Simulation summary

formula, space group, case, theory, remark, computed minimum vertical band gap [eV], observed
Fe2SbAsS2, Pc, "(010) surface, 17.4 Å film", GGA-PBE, doubtful, 0.333, -
α-platinum dioxide, P-3m1, "free-standing 2D crystal, 4 layers", HSE06@PBE, -, 3.503, -
(11-20)-oriented zinc silicon nitride surface, R3m, 4.6 Å film, PBE0@PBE, -, 3.355, -
AlNbN2Br2, Pm, "free-standing 2D crystal, 2 layers", HSE, -, 2.906, -
MgTaNbO6, P-42_1m, -, SCAN, -, 2.814, -
WMoS2Te2, Cm, -, r2SCAN+rVV10, -, 1.083, -
MgZnSe2, P3m1, -, GLLB-SC, -, 2.943, -
Ti2N2O, Cmc21, -, PBE+U, -, 2.387, -
tin dioxide, P6_3mc, "free-standing 2D crystal, 3 layers", LDA, -, 2.316, SnO2 (P42/mnm): band gap 3.5 eV (n-type electrode)
(11-20)-oriented CsRbH2 surface, R-3m, 4.4 Å film, WC, -, 2.411, -
SnHgSe2, Cm, -, HSE06@PBE, -, 0.891, -
(11-20)-oriented AlB2P2As surface, P3m1, 8.3 Å film, r²SCAN, -, 0.580, -
bismuth sulfide, R-3m, "free-standing 2D crystal, 3 layers", r2SCAN+D3(BJ), -, 1.083, Bi2S3 (Pnma): smallest direct gap 1.7 eV (electrodeposited film)
ZrSSe, P3m1, -, LDA, -, 1.120, -
(11-20)-oriented MgZnO2 surface, R3m, 4.9 Å film, HSE06@PBE, -, 3.822, "MgZnO2 (alloy, P63mc): band gap 4.5 eV (film)"
LaSi2TaO8, I-4m2, "(100) surface, 10.3 Å film", PBE0@PBE, -, 5.765, -
Al2PAs, P3m1, -, r²SCAN, -, 2.354, -
(110)-oriented calcium chromate surface, I4_1/amd, 5.2 Å film, MS2, doubtful, 2.739, -
(001)-oriented beta-TaNO surface, P2_1/c, 10.1 Å film, LDA, -, 1.766, "bulk TaNO (P21/c): smallest direct gap 2.67 eV (powder, optical)"
(11-20)-oriented InYAl2N4 surface, P3m1, 8.5 Å film, GGA-PBE, -, 1.315, -
Ge4H, -, free-standing 2D crystal, HSE, -, 0.796, -
(0001)-oriented beta-germanium nitride surface, -, 7.7 Å film, GLLB-SC, -, 2.271, -
BaSrO4, Pmn21, "(100) surface, 5.1 Å film", HSE06@PBE, -, 3.869, -
(010)-oriented Rb2K3Cl5 surface, C2/m, 8.0 Å film, PBE0@PBE, -, 6.166, -